With GGA-PBEsol, we obtain for TaO2H (P4/mmm) a volume of 14.1 Å³ per atom.

With PET-OMat-S (machine-learned potential), we obtain for MgZnSn2O6 (R3) ((0001)-plane biaxial strain: +2%) a volume of 12.1 Å³ per atom.

Calculations on lanthanum iron oxide (LaFeO3) (Pm-3m) with SevenNet-0 (machine-learned potential) yield a volume of 12.4 Å³ per atom. When LaFeO3 (Pnma) is measured, the volume is 12.10 Å³/atom (50 K, diffraction).

Calculations on HfTi2O6 (P-3m1) with GGA-PBEsol yield a volume of 9.6 Å³ per atom.

Calculations on SnZrO3 (Pm-3m) with GGA-PBEsol yield a volume of 14.1 Å³ per atom.

With PET-OMat-S (machine-learned potential), we obtain for θ-Al2Cu (I4/mcm) ((001)-plane biaxial strain: +1%) a volume of 15.0 Å³ per atom. Measurements on unstrained Al2Cu (I4/mcm) find a volume of 14.96 Å³/atom (diffraction).

With PET-MAD-S 1.6 (machine-learned potential), we obtain for TaNb3As2P2 (Pmm2) (-2.4% biaxial strain in the (001) plane) a volume of 16.3 Å³ per atom.

With GGA-PBEsol, we obtain for LuAgSe2 (P212121) (uniaxial strain ε = +1.2% along [100]) a volume of 23.0 Å³ per atom.

Calculations on ordered Si0.5Sn0.5 (Cm) with GGA-PBE yield a volume of 27.5 Å³ per atom.

Calculations on ordered BeSe0.25S0.75 (P-43m) with SCAN yield a volume of 15.1 Å³ per atom.

Calculations on Co2NiPtCu4 (P4mm) with SevenNet-0 (machine-learned potential) yield a volume of 11.9 Å³ per atom.

With MACE-MPA-0 (machine-learned potential), we obtain for TaNbO5 (Pm) (-1.5% biaxial strain in the (001) plane) a volume of 14.1 Å³ per atom.

Calculations on Ga3InN4 (Pmmm) with MACE-MPA-0 (machine-learned potential) yield a volume of 10.6 Å³ per atom.

With LDA, we obtain for La2GaAlO6 (C2/m) ((001)-plane biaxial strain: +0.5%) a volume of 11.0 Å³ per atom.

Calculations on YMn3Nb3Ge6 (P6mm) ((0001)-plane biaxial strain: -0.8%) with GGA-PBEsol yield a volume of 15.9 Å³ per atom.

Calculations on AuAgSc2 (Fm-3m) with GGA-PBE yield a volume of 19.9 Å³ per atom.

Calculations on Y6PtNi12Al4 (Im-3m) with GGA-PBE yield a volume of 16.0 Å³ per atom.

Calculations on CaMn9Si2 (I41/amd) with GGA-PBE yield a volume of 12.7 Å³ per atom.

Calculations on wurtzite InSb (P63mc) (-0.5% biaxial strain in the (11-20) plane) with revPBE+D3(BJ) yield a volume of 34.6 Å³ per atom. As measured, unstrained InSb (F-43m) has a volume of 33.98 Å³/atom (diffraction).

Calculations on silver tantalate (AgTaO3) (R-3c) (uniaxial strain ε = +0.75% along [0001]) with LDA yield a volume of 11.7 Å³ per atom. When unstrained AgTaO3 (R3c) is measured, the volume is 12.10 Å³/atom (diffraction).

Calculations on OsFeNi6 (C2/m) ((001)-plane biaxial strain: +1.5%) with MACE-MPA-0 (machine-learned potential) yield a volume of 11.7 Å³ per atom.

With GGA-PBE, we obtain for HfZr2TaN4 (P4mm) a volume of 11.7 Å³ per atom.

Calculations on RuCoAl2 (P4/mmm) (at 9 GPa) with r²SCAN yield a volume of 11.9 Å³ per atom.

With LDA, we obtain for thiospinel CuTi2S4 ((001)-plane biaxial strain: +1%) a volume of 16.9 Å³ per atom. As measured, unstrained CuTi2S4 (Fd-3m) has a volume of 17.89 Å³/atom (293 K, diffraction).